First-principles data

Task: estimate the GGA-PBEsol result for MoVN₂ (molybdenum vanadium nitride) (P4/mmm, no. 123).
Answer: atomic volume 9.3 Å³ per atom

Task: estimate the GGA-PBE result for Nb5TiN6 (P-3m1).
Answer: atomic volume 10.6 Å³ per atom

Task: estimate the rev-vdW-DF2 result for MoSeTe (P-6m2, no. 187) (+1.5% equibiaxial strain in (0001)).
Answer: atomic volume 23.5 Å³ per atom

Q: What does r2SCAN meta-GGA give for ordered LiI₀.₅Br₀.₅ (P4/mmm, no. 123)?
A: The atomic volume is 24.3 Å³ per atom.

Q: What does DFT-LDA give for Sr₃CdIrO₆ (strontium cadmium iridium oxide) (R-3c, no. 167) (-0.8% equibiaxial strain in (0001))?
A: The atomic volume is 13.3 Å³ per atom.

Task: estimate the revTPSS result for indium arsenide.
Answer: atomic volume 28.6 Å³ per atom
Experiment gives InAs (F-43m) a volume of 27.79 Å³/atom (diffraction).

Q: What does GGA-PBE give for Sr₂TiSnO₆ (strontium titanium tin oxide) (P4/mcc, no. 124)?
A: The atomic volume is 12.9 Å³ per atom.

Q: What does r2SCAN+D3(BJ) give for dimolybdenum nitride (R-3m, no. 166)?
A: The atomic volume is 11.9 Å³ per atom.
Experimentally, Mo2N (I41/amd) has a volume of 11.76 Å³/atom (diffraction).

Q: What does vdW-DF-C09 give for YH₂F (P4/mmm, no. 123) (under 6 GPa)?
A: The atomic volume is 17.4 Å³ per atom.

Task: estimate the DFT-LDA result for Ga₂NSb (P-4m2, no. 115).
Answer: atomic volume 18.1 Å³ per atom

Task: estimate the r2SCAN meta-GGA result for Pr₃AlC (praseodymium aluminum carbide) (Pm-3m, no. 221).
Answer: atomic volume 25.9 Å³ per atom

Q: What does GGA-PBE give for ZrGeSiO₆ (P2, no. 3)?
A: The atomic volume is 18.7 Å³ per atom.

Q: What does GGA-PBEsol give for ordered In₀.₂Ga₀.₄Al₀.₄Sb (Imm2, no. 44) (-1% equibiaxial strain in (100))?
A: The atomic volume is 29.6 Å³ per atom.

Task: estimate the GGA-PBE result for MgB2ZrO6 (R-3).
Answer: atomic volume 10.3 Å³ per atom

Task: estimate the SevenNet-0 (machine-learned potential) result for ordered HgSe₀.₄Te₀.₆ (C2, no. 5) (+1.5% equibiaxial strain in (001)).
Answer: atomic volume 34.8 Å³ per atom

Q: What does MACE-MPA-0 (machine-learned potential) give for LaBi₃O₈ (lanthanum bismuth oxide) (Cm, no. 8) (+3% equibiaxial strain in (100))?
A: The atomic volume is 16.1 Å³ per atom.

Task: estimate the PET-OMat-S (machine-learned potential) result for TiMoN₂ (titanium molybdenum nitride) (Pmm2, no. 25) (+2% equibiaxial strain in (100)).
Answer: atomic volume 10.2 Å³ per atom

Q: What does PBE+D3(BJ) give for 6H-SiC (P63mc) (started as P63mc (form 2))?
A: The atomic volume is 10.3 Å³ per atom.
When it is measured, the volume is 10.36 Å³/atom (6-layer polytype, diffraction).

Task: estimate the PET-OMAD-S+D3(BJ) (machine-learned potential) result for Sn3SiGe4 (P3m1).
Answer: atomic volume 25.8 Å³ per atom

Task: estimate the rev-vdW-DF2 result for 1T-PtSe2 (P-3m1) (+0.5% biaxial strain in the (0001) plane).
Answer: atomic volume 20.6 Å³ per atom
Measurements on unstrained PtSe2 (P-3m1) find a volume of 20.18 Å³/atom (diffraction).

Task: estimate the GGA-PBE result for MgCo₆Ge₆ (magnesium cobalt germanide) (P6/mmm, no. 191).
Answer: atomic volume 13.2 Å³ per atom
Experimentally, it has a volume of 13.27 Å³/atom (diffraction).

Q: What does DFT-LDA give for Ge₂InSbTe₅ (P-3m1, no. 164) (P-3m1 ordered phase, 33% dissimilar pairs)?
A: The atomic volume is 28.3 Å³ per atom.

Task: estimate the r2SCAN+D3(BJ) result for LiSr3NbO6 (R-3c).
Answer: atomic volume 13.9 Å³ per atom

Task: estimate the GGA-PBEsol result for ordered K₀.₅Cs₀.₅Cl₀.₅I₀.₅ (P4/mmm, no. 123).
Answer: atomic volume 45.2 Å³ per atom